DFT results

Ba6Cu5O15 (space group R32) by SevenNet-0 (machine-learned potential) -> GH 16.01 GPa, Young's modulus E in the Hill approximation 45.23 GPa, stiffness matrix element C11 126.3 GPa, stiffness matrix element C12 67.92 GPa, stiffness matrix element C13 58.13 GPa, stiffness matrix element C33 157.7 GPa
W4S7Te (space group P3m1) by rVV10 (remark: doubtful: the gap is so narrow that the bands may be inverted) -> harmonic mean of the directional hole effective masses 1.017 m_e
BaSiOSe2 (space group P212121), on the lattice of SrSiOSe2 by r2SCAN -> K0 48 GPa
WCo3 (space group P-6m2) by HSE06 (remark: doubtful: it relaxed to a cell whose proportions differ from the given one's by over 8%) -> total magnetic moment per atom 1.49 Bohr magnetons per atom
C10H6Te2 (space group P-1) by r2SCAN+D3(BJ) (remark: doubtful: the cell isn't fully relaxed) -> harmonic mean of the directional hole effective masses 1.792 m_e
In3Ag2Co2Sb3 (space group P3m1) by HSEsol+SOC -> volume per atom 20.4 Å^3/atom
Ba5V5O14 (space group P-3m1), at 8 GPa by r2SCAN -> average DOS within approximately ±0.4 eV of the Fermi level 0.263 states/eV per atom, DOS spin polarization near EF 94.73 %, largest local magnetic moment (spin contribution) 1.943 μ_B
NpH3 (space group P-3m1), +2.4% biaxial strain in the (0001) plane by PBEsol -> total magnetic moment per atom 0.00 Bohr magnetons per atom
AlB2-type YB2 by PBEsol -> volume per atom 11.8 Å^3/atom [expt.: volume = 11.98 Å³/atom (diffraction)]
YGaB2O6 (space group R-3) by PBEsol -> volume per atom 10.1 Å^3/atom
Zr2CoZn (space group P4/mmm) by vdW-DF (remark: not the ground state; doubtful) -> average DOS within approximately ±0.2 eV of the Fermi level 0.814 states/eV per atom, mean Fermi velocity ⟨vF⟩ 3.038 10⁵ m/s
Ba2Au4Zn3Ga (space group P-4m2), +1.5% biaxial strain in the (001) plane by LDA -> average DOS within approximately ±0.2 eV of the Fermi level 0.399 states/eV per atom
Sn2ZrPbO6 (space group P4mm), at 5 GPa by mTASK -> theoretical Eg^dir 3.595 eV
C6H12S2 (space group P-1) by r2SCAN+D3(BJ) (remark: doubtful) -> electron effective mass m* 3.51 m_e
CoPtIr2Ge2Si6 (space group Pm) by LDA -> average DOS within approximately ±0.4 eV of the Fermi level 0.297 states/eV per atom
La6CuAuAl6Si4 (space group P-62m), +1.5% biaxial strain in the (0001) plane by r2SCAN -> theoretical band-gap energy 0.00 eV